Simulation summary

Formula  Space group  System  observed  Method  Remark  Result
tantalum disilicide  P3_212, no. 153  point defect Pd(Si), substitution level 1/18  -  SevenNet-0 (machine-learned potential)  -  energy of substitution 0.64 eV
Mo3TiSe8  P-6m2, no. 187  point defect I(Se) (site 2 of 4), substitution level 1/24  -  r2SCAN+D3(BJ)  -  density of states within about 0.4 eV of the Fermi energy 0.298 states/eV per atom
Pt6CoMn  P4/mmm, no. 123  -  -  DFT (PBEsol)  not the ground state  density of states within about 0.4 eV of the Fermi energy 1.127 states/eV per atom; spin polarization P close to the Fermi level -21.56 %; largest on-site spin moment 3.760 Bohr magnetons
Y2LaMg9  R-3m, no. 166  point defect Sr(La), substitution level 1/4  -  r2SCAN+SOC  doubtful: it includes the strain energy of another functional's geometry  energy of substitution 0.16 eV
Ga2STe2  Imm2, no. 44  (100)-oriented surface, film 8.2 angstroms in thickness  -  r2SCAN meta-GGA  -  ionization energy 5.68 eV
MgSc2In  Pmmm  (110) surface, 7.7 Å film  -  vdW-DF-cx  doubtful: it includes the strain energy of another functional's geometry  E_surf 1.34 J/m2
Zr2S  P-3m1, no. 164  (11-20)-oriented surface, film 14.1 angstroms in thickness  -  HISS  -  calculated bandgap 0.00 eV
InZn2La  Pmma, no. 51  point defect Cd(In), substitution level 1/8  -  HSE06 hybrid DFT  -  density of states within about 0.4 eV of the Fermi energy 0.340 states/eV per atom
Al4PtCa  P2_1/m, no. 11  point defect Pb(Al) (4-fold site), substitution level 1/16  -  SCAN+rVV10  -  density of states within about 0.4 eV of the Fermi energy 0.295 states/eV per atom
SrMg2Ag2Sn2  R-3m  -  -  r2SCAN meta-GGA  -  density of states within about 0.4 eV of the Fermi energy 0.221 states/eV per atom
CrAg3Se4  P-43m  Cd substituting for Ag, 8.33% Cd  -  r2SCAN meta-GGA  -  density of states within about 0.4 eV of the Fermi energy 0.490 states/eV per atom; spin polarization P close to the Fermi level 36.45 %; total spin moment ms of the cell 5.672 Bohr magnetons; largest on-site spin moment 2.251 Bohr magnetons
InRhRuHf  F-43m, no. 216  point defect Ga(In), substitution level 1/8  -  r2SCAN+SOC  doubtful: it includes the strain energy of another functional's geometry  energy of substitution -0.42 eV
Ga4PAs3  P-4m2, no. 115  -  Ga4PAs3 (alloy, F-43m): band gap = 1.72 eV (film, photoluminescence)  DD-r2SCANH  -  calculated widest band gap in the vicinity of the Fermi level 1.734 eV; calculated E_gap (HOMO-LUMO) 1.734 eV
Al6Ni2CoRu3  I4/mmm, no. 139  -  -  DFT-LDA  -  density of states within about 0.4 eV of the Fermi energy 0.284 states/eV per atom
MnCo4Ni4  I4/mmm  -  -  r2SCAN meta-GGA  without LO-TO splitting  highest phonon wavenumber at q = 0 (without LO–TO splitting) 269 cm^-1
Cr3Si-type PtV3  -  point defect Pb(V), substitution level 1/24  -  r2SCAN meta-GGA  -  energy of substitution 2.14 eV
Fe2MnSi  Fm-3m, no. 225  point defect Co(Mn), substitution level 1/8  -  r2SCAN-L  -  density of states within about 0.4 eV of the Fermi energy 0.841 states/eV per atom; spin polarization P close to the Fermi level 58.53 %; total spin moment ms of the cell 24.92 Bohr magnetons; largest on-site spin moment 2.384 Bohr magnetons
SnCuAg  F-43m, no. 216  (110)-oriented surface, film 8.6 angstroms in thickness  -  HSE12s  -  calculated bandgap 0.00 eV
Sn6Cu5Au  R-3, no. 148  (11-20)-oriented surface, film 3.6 angstroms in thickness  -  r2SCAN+D3(BJ)-ATM+SOC  -  density of states within about 0.2 eV of the Fermi energy 0.549 states/eV per atom
InGaP2  R-3m  Cd substituting for In, 1 in 8  -  r2SCAN meta-GGA  -  energy of substitution 0.59 eV
TiFeP  P-62m  -  -  mBEEF  -  formation enthalpy -0.94 eV per atom
Ni2CaO5  Pmmn, no. 59  (100)-oriented surface, film 5.4 angstroms in thickness  -  vdW-DF2  doubtful: it includes the strain energy of another functional's geometry  E_surf 0.90 J/m2
GaZnFe4  C2/m, no. 12  -  -  PET-OMat-S (machine-learned potential)  without LO-TO splitting  highest phonon wavenumber at q = 0 (without LO–TO splitting) 282 cm^-1
Sn7Ge2Si7  P2, no. 3  point defect Vac(Sn)^× (site 1 of 5), 32-atom supercell, elemental reference states  -  PET-OMat-S (machine-learned potential)  doubtful: a label or description may not fit the structure that was computed  E_f 1.75 eV
PdPbCs2Cl6  Fm-3m, no. 225  point defect Cu(Pd), substitution level 1/4  -  DFT (PBEsol)  doubtful: the cells may be in different spin or electronic states, so their differences needn't come from the stated change  total spin moment ms of the cell 0.256 Bohr magnetons
CoCu3  C2/m  (010) surface, 6.1 Å film  -  HSE06 hybrid DFT  -  calculated bandgap 0.00 eV
Zn5Cd2S5Te2  R3m, no. 160  point defect Cl(S) (site 1 of 5), substitution level 1/15  -  HSE06 hybrid DFT  -  calculated widest band gap in the vicinity of the Fermi level 0.934 eV; calculated E_gap (HOMO-LUMO) 0.000 eV
Zn25Cd2  C2/m  close pair  -  r2SCAN+D3(BJ)+SOC  -  density of states within about 0.4 eV of the Fermi energy 0.195 states/eV per atom
Ti2TaZn6  P6/mmm  neutral Ta-on-Zn antisite, 27-atom cell, from the pure elements  -  MACE-MPA-0 (machine-learned potential)  -  E_f 0.91 eV
La3Ga3Ge  Imm2  -  -  HSE06 hybrid DFT  -  density of states within about 0.4 eV of the Fermi energy 0.563 states/eV per atom
B2 PdCu  Pm-3m  Pt substituting for Cu, 1 in 16  -  MS1  doubtful  density of states within about 0.4 eV of the Fermi energy 0.980 states/eV per atom
IrRuO4  P21/c  -  -  MACE-MPA-0 (machine-learned potential)  -  transverse acoustic velocity vT in polycrystalline form 3.482 km/s; θD from elastic constants 536.2 K